Within SG4, scandium aluminate (space group No. 161) is found to have a calculated band gap of 4.70 eV.
Li2CaI4 (space group No. 12) was studied in HSE06 hybrid DFT, where its calculated band gap equals 5.08 eV.
Within HSE06 hybrid DFT, Ta2W3Ti2 (space group No. 166) is found to have a calculated band gap of 0.00 eV.
NiGaP (space group No. 216) was studied in HSEsol, where its calculated band gap equals 0.00 eV.
HfSnS4 (space group No. 164) (+1% equibiaxial strain in (0001)) was studied in vdW-DF-cx, where its calculated band gap equals 0.71 eV.
K2NaSbO4 (space group No. 82) was studied in DSH, where its calculated band gap equals 7.00 eV.
AgAlSe2 (space group P42/m) was studied in DD-PBE0+SOC, where its calculated band gap equals 3.96 eV. When AgAlSe2 (I-42d) is measured, the band gap is 2.7 eV (powder, diffuse reflectance).
Within HLE17, BeCdGeS3O (space group No. 1) (-2% equibiaxial strain in (010)) is found to have a calculated band gap of 2.45 eV.
chalcopyrite BeGeAs2 was studied in HSE06 hybrid DFT, where its calculated band gap equals 1.28 eV.
Within HSE12, Na2Pb2S3 (space group No. 12) (under uniaxial strain of +1.5% in the [001] direction) is found to have a calculated band gap of 2.13 eV.
Within HSE06 hybrid DFT, TiTaWCu (space group No. 216) is found to have a calculated band gap of 0.00 eV.
Within HSE06 hybrid DFT, CoPtF6 (space group No. 148) (-1.6% equibiaxial strain in (10-10)) (remark: doubtful: two programs disagree under PBEsol) is found to have a calculated band gap of 3.69 eV.